{"compound": "MgTe (magnesium telluride)", "space_group": "Cmc21", "method": "AM05", "volume [Å³ per atom]": 34, "measured": "MgTe (P63mc): volume 32.42 Å³/atom (diffraction)"}
{"compound": "K2CaH3F", "space_group": "Immm", "method": "PBEsol+D4", "vt (polycrystal) [km/s]": 3.092, "Debye characteristic temperature from elastic data [K]": 384.3}
{"compound": "TiMo7", "space_group": "P4/mmm", "system": "-1% biaxial strain in the (001) plane", "method": "r2SCAN+rVV10", "volume [Å³ per atom]": 15}
{"compound": "Ga3In3P4As2", "space_group": "P3m1", "method": "r2SCAN-L", "theoretical minimum direct band gap [eV]": 0.413}
{"compound": "Mo2O3", "space_group": "R-3c", "system": "+1.5% uniaxial strain along [11-20]", "method": "DFT (r2SCAN)", "c [Å]": 16.73, "ρ [g/cc]": 7.572, "mean nearest-neighbour (NN) spacing [Å]": 2.049, "shortest O nearest-neighbour distance [Å]": 2.048, "distance from oxygen to the furthest atom in its first coordination sphere [Å]": 2.133}
{"compound": "NaLiSn2Cl6", "space_group": "R3", "method": "hybrid DFT (HSE06)", "me* [mₑ]": 1.06}
{"compound": "GaZnRhIr", "space_group": "F-43m", "method": "PET-MAD-S 1.6 (machine-learned potential)", "volume [Å³ per atom]": 13}
{"compound": "AlGaScN3", "space_group": "Imm2", "system": "(001) in-plane biaxial strain of -3%, no out-of-plane cell relaxation", "method": "DFT-PBEsol", "energy difference ΔE with respect to the unstrained lattice [meV per atom]": 34.33, "⟨σ∥⟩ (tension positive) [GPa]": -19.62}
{"compound": "Nb2SrBa2O8", "space_group": "R-3m", "method": "hybrid DFT (HSE06)", "theoretical band gap [eV]": 6.0}
{"compound": "In2Ga3As4Sb", "space_group": "Imm2", "method": "PET-OMat-S (machine-learned potential)", "ΔHf [eV atom⁻¹]": -0.2}
{"compound": "bismuthinite (bismuth sulfide)", "space_group": "Pnma", "method": "r2SCAN+D3(BJ)", "theoretical minimum direct band gap [eV]": 1.687, "measured": "Bi2S3 (Pnma): smallest direct gap 1.7 eV (electrodeposited film)"}
{"compound": "Sn2InNi3", "space_group": "P6/mmm", "method": "hybrid DFT (HSE06)", "C33 [GPa]": 250.8, "C44 [GPa]": 55.50, "νH": 0.298, "vL (polycrystal) [km/s]": 4.804, "vt (polycrystal) [km/s]": 2.575, "Debye characteristic temperature from elastic data [K]": 333.3}
{"compound": "SnS2 (tin disulfide)", "space_group": "Fd-3m", "system": "[001] axis strained uniaxially by -1.2%", "method": "hybrid DFT (HSE06)", "softest optical mode frequency at q = 0 (negative if unstable) [cm⁻¹]": 63.15}
{"compound": "PtAuRuTi", "space_group": "Pmmm", "method": "TPSS", "volume [Å³ per atom]": 15}
{"compound": "AgHfSc2", "space_group": "P4/mmm", "method": "DFT (r2SCAN)", "volume [Å³ per atom]": 22}
{"compound": "Al2In2PSb3", "space_group": "P3m1", "method": "PET-OMAD-S (machine-learned potential)", "G_VRH [GPa]": 21.96, "modulus of elasticity (Hill average) [GPa]": 57.48, "C11 [GPa]": 76.90, "C12 [GPa]": 37.40, "C13 [GPa]": 30.95, "C33 [GPa]": 100.7}